DFT results

PBE gives rhombohedral InTi₃O₆ (R3, #146) a density ρ of 5.191 g/cm³, a mean nearest-neighbor separation of 2.021 Å, a unit-cell parameter a of 5.249 Å, a unit cell dimension c of 14.26 Å, an avg. distance from In to its 6 NNs of 2.232 Å and an avg. distance from Ti to its 6 NNs of 2.072 Å.

PBE gives Mo substituting for Ta (5-fold site) in TaNbO5 (Pmm2) (1 in 4) (remark: doubtful) a total spin magnetic moment of the cell of 0.332 μ_B and a maximum atom-resolved spin moment of 0.117 μ_B.

PET-OMat-S (machine-learned potential) gives a neutral Nb interstitial in SbNbO4 (Pna21) (48-atom cell, from the pure elements) a defect formation enthalpy ΔHf of 1.02 eV.

LDA predicts that a sheet of SnZrF6 (P2/c) (2 layers) has an electron effective mass m* of 0.87 m_0.

LAK gives neutral nitrogen in an interstitial position (Nᵢ) in hexagonal Sn₃Ba (P6₃/mmc, #194) (24-atom supercell) a DOS near EF (about ±0.4 eV) of 0.366 states/eV per atom.

PBEsol gives a (100) slab of orthorhombic GaIn₂As₂Sb (Imm2, #44) (t_film = 6.5 Å) an electron affinity of 4.63 eV.

rev-vdW-DF2 gives a (001) slab of orthorhombic chromium monoboride (t_film = 4.3 Å) a work function φ of 4.93 eV. In the lab, CrB (Cmcm) shows a work function of 3 eV (thermionic emission).

PBE+D3 predicts that a (11-20) slab of wurtzite aluminium nitride (P6₃mc, #186) (t_film = 9.3 Å) (remark: doubtful: it includes the strain energy of another functional's geometry) has a surface formation energy of 2.56 J/m².

PBE predicts that Sc substituting for Y in YB2C2 (P4/mbm) (1 in 8) has a unit-cell parameter a of 5.343 Å, a unit cell dimension c of 3.542 Å, an average bond length at the dopant site (16 nearest neighbors) of 2.675 Å and a relative change in volume per atom of -1.191 %.

PET-OMAD-S (machine-learned potential) gives a neutral vacant sulfur site (Va_S) (next to 6 Pb) in trigonal CdPb₂S₂Se (P3m1, #156) (24-atom cell, chemical potentials of the pure elements) a defect formation enthalpy ΔHf of 2.05 eV.

r2SCAN gives a (010) slab of orthorhombic W₃SiGe₅ (Fmm2, #42) (t_film = 7.1 Å) a DOS near EF (about ±0.2 eV) of 0.589 states/eV per atom.

PBE+D3(BJ) predicts that an atomically thin sheet of tetradymite-type Sb₂SeTe₂ (1-layer slab) has an energy of cleavage of 0.46 J/m².

LDA predicts that a (010) slab of orthorhombic GaIn₂Sb₃ (Imm2, #44) (t_film = 20.3 Å) has an electron affinity of 4.49 eV.

LDA predicts that a (100) slab of orthorhombic ordered Ga₀.₅Al₀.₅As (Pmn2₁, #31) (t_film = 8.0 Å) has a calculated energy band gap of 1.06 eV.

RPBE gives Hf3TiO8 (I-42m) a calculated largest spacing between adjacent energy levels near the Fermi level of 3.462 eV and a calculated gap between the highest occupied and lowest unoccupied levels of 3.462 eV.

PBEsol gives hafnium substituting for niobium (Hf_Nb) (site 2 of 2) in orthorhombic Nb₂TaCN₂ (Imm2, #44) (ε_biaxial = +1.5%, strain plane (001) in the ordered-cell basis, Hf doping level 10%) a unit-cell parameter a of 3.148 Å, a unit-cell parameter b of 4.445 Å, a unit cell dimension c of 9.356 Å, an average bond length at the dopant site (6 nearest neighbors) of 2.228 Å and a relative change in volume per atom of 0.185 %.

MACE-MPA-0+D3(BJ) (machine-learned potential) predicts that the (11-20) surface of MgZnO2 (P3m1) (6.5 Å film) has a surface formation energy of 1.47 J/m².

r2SCAN+D4 predicts that a neutral vacant aluminum site (Va_Al) in rhombohedral perovskite AlBiO₃ (40-atom cell, chemical potentials of the pure elements) (remark: doubtful: it includes the strain energy of another functional's geometry) has a defect formation enthalpy ΔHf of 11.30 eV.

PBE gives an atomically thin sheet of Mo₄Se₄Te₃S a calculated energy band gap of 0.00 eV.

HSE06@PBE gives a (110) slab of cubic cadmium(II) telluride (t_film = 9.1 Å) a calculated lowest direct band-gap energy E_dir of 2.138 eV. Measurements on bulk CdTe (F-43m) find a band gap of 1.45 eV (298 K).

AM05 predicts that a (11-20) slab of rhombohedral Pt₂Ti₂GeSi (R3m, #160) (t_film = 10.4 Å) (remark: doubtful: it includes the strain energy of another functional's geometry) has a surface formation energy of 2.26 J/m².

PBE0@PBE predicts that a sheet of α-GeSe (Pnma) (2 layers) has a valence band maximum below the vacuum level of 5.06 eV. As measured, GeSe (orthorhombic (GeS-type, Pnma)) has an ionisation energy of 5.47 eV (photoemission).

LDA predicts that a (001) slab of B20 rhodium monogermanide (t_film = 12.1 Å) has a DOS near EF (about ±0.2 eV) of 0.505 states/eV per atom.

revPBE gives TaWSe2Te2 (P3m1) (remark: doubtful: the average over energy may be far from the value at the Fermi level itself, and can even change the other way) a DOS near EF (about ±0.4 eV) of 0.419 states/eV per atom.

PBE+D3(BJ) predicts that an atomically thin sheet of hexagonal zirconium disulphide (P6₃/mmc, #194) (4 monolayers) has an electron affinity of 6.07 eV.

PBE+D3(BJ) gives a (001) slab of carobbiite (potassium fluoride) (t_film = 10.8 Å) an electron affinity of 0.82 eV.

PBE gives selenium substituting for sulfur (Se_S) in cubic cobalt(II,III) sulfide (Fd-3m, #227) (12.5% Se substitution) a unit-cell parameter a of 9.352 Å, an average bond length at the dopant site (4 nearest neighbors) of 2.358 Å and a relative change in volume per atom of 1.925 %.

PBE predicts that a (100) slab of tetragonal ordered Ti₀.₅Zr₀.₅O₂ (P-42₁m, #113) (t_film = 7.2 Å) has a valence band maximum below the vacuum level of 7.48 eV.

rVV10 gives a (010) slab of orthorhombic ordered In₀.₅Al₀.₅P (Pmc2₁, #26) (t_film = 13.8 Å) a valence band maximum below the vacuum level of 5.41 eV.

LDA predicts that zinc substituting for gallium (Zn_Ga) (site 2 of 4) in monoclinic AlGa₂N₂P (Cm, #8) (1 out of 8) (remark: doubtful: it includes the strain energy of another functional's geometry) has a substitutional energy of 0.37 eV.

PBEsol predicts that In substituting for Sn (site 2 of 3) in Sn3Si5 (Amm2) (1 in 12) has a unit-cell parameter a of 4.000 Å, a unit-cell parameter b of 8.347 Å, a unit cell dimension c of 11.88 Å, an average bond length at the dopant site (4 nearest neighbors) of 2.637 Å and a relative change in volume per atom of -0.440 %.

LDA gives titanium substituting for antimony (Ti_Sb) (site 2 of 4) in triclinic ordered Sb₂S₂.₅Se₀.₅ (P1, #1) (1 out of 12) (remark: doubtful: it includes the strain energy of another functional's geometry) a substitutional energy of -2.66 eV.